## MgNaSiF7 (No. 74)
HSE06 results
theoretical minimum vertical gap between the valence and conduction bands: 9.76 eV

## SiTe (silicon monotelluride) (No. 36)
AMSET (on r²SCAN's bands) results
electron mobility μn in the solar cell: 237.3 cm²/(V s)
hole mobility in the cell: 71.1 cm²/(V s)

## CrB (chromium monoboride) (No. 63)
r2SCAN results
volume per atom: 8.3 Å^3/atom
measured: volume = 8.50 Å³/atom (diffraction)

## NbTiAgO5 (No. 2)
r2SCAN results
formation energy per atom: -2.52 eV atom⁻¹

## Au4Ni (No. 166)
r2SCAN results
volume per atom: 16.4 Å^3/atom

## SrMo5O8 (P21/c), (011) surface
r2SCAN results
ionization potential: 3.26 eV

## Fe2AlMoO6 (R3)
HSE06 results
theoretical minimum vertical gap between the valence and conduction bands: 1.51 eV
density: 5.50 g cm⁻³

## Ni4Fe (No. 87)
r2SCAN results
max. atomic moment: 3.09 Bohr magnetons
Js: 1.26 T
unsigned degree of spin polarisation at EF: 72 %
FM stabilisation energy against the most favourable competing order: 70 meV per magnetic atom
measured: Ni4Fe (cubic, Fm-3m): saturation magnetisation = 1 T (298 K)

## Mo2AlScSb2O12 (No. 65)
r²SCAN+rVV10 results
formation energy per atom: -2.36 eV atom⁻¹

## LiAlMo4O8 (F-43m)
HSE06 results
theoretical minimum vertical gap between the valence and conduction bands: 2.76 eV
density: 6.19 g cm⁻³
formation energy ΔEcp relative to the most competing phases: 58 meV/atom

## Mg2PbO4 (No. 51)
HSE06 results
theoretical minimum vertical gap between the valence and conduction bands: 1.74 eV

## Sn6Sr (No. 166), non-spin-polarized
r²SCAN+rVV10 results
density: 5.49 g cm⁻³
cohesive energy Ec: 3.48 eV atom⁻¹
density of states at the Fermi level: 0.049 per eV per atom

## NiNbLa6 (No. 11)
r2SCAN results
volume per atom: 31.5 Å^3/atom

## Fe2O5P (No. 15)
r²SCAN+U results
average altermagnetic (AM) splitting of opposite-spin bands: 0.195 eV
energy by which the lowest altermagnetic ordering is favored over its best non-AM competitor: 18.4 meV per magnetic atom

## AlLaCa3As4 (No. 187)
r2SCAN results
density: 4.03 g cm⁻³
formation energy ΔEcp relative to the most competing phases: 191 meV/atom
cohesive energy Ec: 4.01 eV atom⁻¹
density of states at the Fermi level: 0.01 per eV per atom

## SnGaCa2N3 (No. 11)
HSE06 results
formation energy per atom: -0.60 eV atom⁻¹

## WSnSr2O6 (No. 2)
r2SCAN results
volume per atom: 15.4 Å^3/atom

## Al3InP4 (No. 215)
HSE06 results
theoretical minimum vertical gap between the valence and conduction bands: 2.41 eV

## PtLiSb (No. 194)
r2SCAN results
density: 10.13 g cm⁻³
cohesive energy Ec: 3.89 eV atom⁻¹
density of states at the Fermi level: 0.31 per eV per atom

## Y5B2 (No. 14)
r2SCAN results
density: 4.42 g cm⁻³
formation energy ΔEcp relative to the most competing phases: 23 meV/atom
cohesive energy Ec: 4.96 eV atom⁻¹
density of states at the Fermi level: 0.71 per eV per atom

## Al24MnTi7 (No. 123)
PBEsol+DMFT at 600 K with a fixed double counting results
proportion of states on the magnetic ions at the poorer edge of the DMFT band gap, defined as 0 if the gap is absent or set by a broad band: 0.00 %

## Ba2NiSeO6 (P63mc)
HSE06 results
theoretical bandgap: 3.73 eV

## MgInZrN3 (P21/m)
r2SCAN results
volume per atom: 11.9 Å^3/atom

## CoNbB (No. 51)
r2SCAN results
B0: 255 GPa

## (001) GaIr8Ti3 surface (No. 123)
r2SCAN results
surface energy: 2.65 J/m2

## Al8Cu23Hf (No. 225)
r2SCAN results
magnetization M: 0.00 μ_B/atom

## Ga2Ir4FeMn2Zr (No. 123)
r2SCAN results
remark: the magnetic order is undecided
magnetization M: 0.23 μ_B/atom

## CuPbO2 (No. 164)
r²SCAN+U+rVV10 results
net magnetization μ₀M with unconstrained spin directions: 0.00 T
net moment per magnetic atom from an unconstrained noncollinear calculation: 0.00 Bohr magnetons

## Sr2Ga3Si4 (P-3m1)
r2SCAN results
magnetization M: 0.00 μ_B/atom

## (112) Cu2AgAsS4 surface (No. 82)
r²SCAN+rVV10 results
remark: may be polar
surface energy: 0.49 J/m2

## (20-25) Nb3O surface (No. 167)
r2SCAN results
surface energy: 2.09 J/m2

## Zn5N3 (No. 164)
r2SCAN results
formation energy per atom: 0.00 eV atom⁻¹